DFT results

- Sn2PbBaO6 [Fm-3m]: DFT-PBEsol formation enthalpy -1.88 eV/atom
- InScY2N4 [R3m], carbon replacing nitrogen (next to 3 In and 3 Y), C doping level: 25%: DFT-PBEsol lattice parameter a 3.365 Å, c lattice constant 32.91 Å, average distance from the dopant site to its 6 nearest neighbors 2.419 Å, volume change per atom 2.882 %
- Cu4S3O, isolated sheet: DFT-PBEsol (remark: doubtful: the average over energy may be far from the value at the Fermi level itself, and can even change the other way) near-Fermi-level density of states (DOS, window half-width ≈ 0.4 eV) 0.421 states/eV per atom
- SnS [Pnma], (010) surface, 6.0 Å film: MS2 (remark: doubtful: it includes the strain energy of another functional's geometry) surface energy σ 0.47 J/m²
- B2 AlPd [Pm-3m], neutral nitrogen at an interstitial site, supercell of 32 atoms: DFT-PBE maximum host-atom displacement 0.256 Å
- orthorhombic magnesium germanium nitride(100) surface, 13.8 Å thick: PW91 (remark: doubtful: it includes the strain energy of another functional's geometry) surface energy σ 1.73 J/m²
- MoRuSi2 [Pmm2]: AM05 (remark: doubtful: it includes the strain energy of another functional's geometry) E_mix (ref. RuSi and MoSi, both P-6m2) -38.13 meV per atom
- Sn3ZrS8 [P2/m]: r2SCAN+D3(BJ) lattice parameter a 8.629 Å, b lattice parameter 3.657 Å, c lattice constant 8.775 Å, mass per unit volume 4.231 g/cm³, mean nearest-neighbor separation 2.560 Å, conventional-cell β 94.08 °
- Hf3Co2Ge3 [Cmcm], (001) surface, 13.2 Å film: DFT-PBEsol surface energy σ 1.92 J/m²
- baddeleyite-type titania(001) surface, 7.5 Å thick: WC ionization energy 7.57 eV [expt.: TiO2 (P42/mnm): ionisation energy = 7.36 eV (single crystal, (001) face, photoelectron spectroscopy)]
- Bi3SbTe6 [Cm], isolated sheet, number of layers: 2: DFT (LDA) effective mass of electrons 0.08 m₀
- ZnCdSSe(11-20) surface [R3m], 10.0 Å thick: r2SCAN+D3(BJ) calculated lowest direct bandgap 1.976 eV [expt.: Cd0.5Zn0.5S0.5Se0.5 (wurtzite, P63mc): band gap = 2.45 eV (film, 300 K, optical transmission)]
- Si3Ge [Imm2]: rSCAN (remark: doubtful: it includes the strain energy of another functional's geometry) formation enthalpy 0.03 eV/atom
- Nb2SSe3 [P3m1], arsenic replacing sulfur, sublattice concentration 1/4: PBE+D3(BJ) near-Fermi-level density of states (DOS, window half-width ≈ 0.4 eV) 0.659 states/eV per atom
- Ge2PbSiN4O2 [P1]: PBEsol+D3(BJ) volume per atom 13.9 Å3/atom
- S-phase Al2CuMg(001) surface, 7.0 Å thick: PET-OMat-S (machine-learned potential) surface energy σ 1.36 J/m²
- AuNa2 [I4/mcm], cadmium replacing sodium, sublattice concentration 1/16: DFT-PBE (remark: doubtful: it includes the strain energy of another functional's geometry) ΔE_sub 0.07 eV
- MnGaSn [P4/nmm]: MACE-MPA-0 (machine-learned potential) lowest ω_opt(Γ) (< 0 if imaginary) 75.24 1/cm
- CoMn(11-20) surface [P-6m2], 3.7 Å thick: DFT-PBEsol (remark: doubtful) mean nearest-neighbor separation 2.219 Å, film thickness t from the outermost nuclear positions 2.270 Å, shortest interatomic distance 2.088 Å
- Sn3MoO8 [Immm]: DFT-PBEsol mass per unit volume 6.643 g/cm³, mean nearest-neighbor separation 2.019 Å, lattice parameter a 6.481 Å, b lattice parameter 6.687 Å, c lattice constant 6.691 Å, mean bond length at the Sn site for 6-fold coordination 2.090 Å
- marcasite FeS2 [Pnnm], (010) surface, 10.8 Å film: DFT-HSE06 (remark: doubtful) CBM depth below vacuum 4.50 eV
- MoTaS2Se2 [P3m1], bismuth replacing selenium (next to 3 Mo), sublattice concentration 1/8: optB88-vdW near-Fermi-level density of states (DOS, window half-width ≈ 0.4 eV) 0.521 states/eV per atom
- Nb2Zr [Fmmm]: DFT-PBE lowest ω_opt(Γ) (< 0 if imaginary) 71.10 1/cm
- Ga2Al3InN6 [P1]: DFT-r2SCAN E_mix (ref. InGa5N6 and InAl5N6, both R3) 4.243 meV per atom